Calculated properties

crystal; symmetry; theory; formation energy from the elements [eV per atom]; observed
Ti2Ga; P63/mmc; BLYP; -0.32; formation enthalpy = -0.404 eV per atom (give or take 0.015, by high-temperature direct synthesis calorimetry)